r2SCAN gives Ti2V2W3 [R-3m] a volume of 15.4 Å³ per atom.
r2SCAN predicts that Ba2Au4Ge3As [P-4m2] has a volume of 22.9 Å³ per atom.
r2SCAN predicts that Ba2ZrIrO6 [Fm-3m] has a volume of 13.8 Å³ per atom.
r2SCAN predicts that Mg6RhAg5 [Immm] has a volume of 17.4 Å³ per atom.
r2SCAN predicts that Ca2Au2Al6Si3 [I4mm] has a volume of 18.9 Å³ per atom.
r²SCAN+U predicts that BaErMn2O5 [P4/nmm] has a volume of 12.9 Å³ per atom.
r²SCAN+U gives Na2FeF5 [C2/c] a volume of 13.3 Å³ per atom.
r2SCAN gives ScZrCSe [P-3m1] a volume of 16.4 Å³ per atom.
r2SCAN predicts that RbKAl2Sn2 [P4mm] has a volume of 31.4 Å³ per atom.
r2SCAN gives SmNiGa2 [Cmmm] a volume of 18.4 Å³ per atom.
r2SCAN predicts that CoNi3 [R-3m] has a volume of 10.6 Å³ per atom.
r2SCAN gives HfZrMnIr [F-43m] a volume of 16.7 Å³ per atom.
r2SCAN predicts that 84R-silicon carbide [R3m] has a volume of 10.3 Å³ per atom. When it is measured, the volume is 10.36 Å³/atom (diffraction).
r2SCAN predicts that LaRhGa5 [P4/mmm] has a volume of 19.4 Å³ per atom.
r²SCAN+rVV10 predicts that Au5Bi2Sb2 [C2/m] has a volume of 24.3 Å³ per atom.
r2SCAN gives Ca12Pd6Sn [Im-3] a volume of 28.3 Å³ per atom.
r²SCAN+rVV10 predicts that NaYTeS [R3m] has a volume of 26.5 Å³ per atom.
r2SCAN predicts that Cs2SrPbF6 [Fm-3m] has a volume of 22.1 Å³ per atom.
r2SCAN gives Sr3Zn5 [C2/m] a volume of 26.6 Å³ per atom.
r²SCAN+rVV10 gives antimony oxysulfide [C2/m] a volume of 21.9 Å³ per atom. In experiments on Sb2OS2 (P-1), the volume is 22.01 Å³/atom (diffraction).
r2SCAN predicts that HfPt6Zn5 [Cmmm] has a volume of 14.8 Å³ per atom.
r2SCAN predicts that manganese [C2/m] has a volume of 14.7 Å³ per atom. As measured, Mn (I-43m) has a volume of 12.20 Å³/atom (diffraction).
r²SCAN+U gives ferberite (FeWO4) [P2/c] a volume of 11.3 Å³ per atom. When it is measured, the volume is 11.25 Å³/atom (diffraction).
r2SCAN gives La3Au8Ge3 [C2/m] a volume of 21.3 Å³ per atom.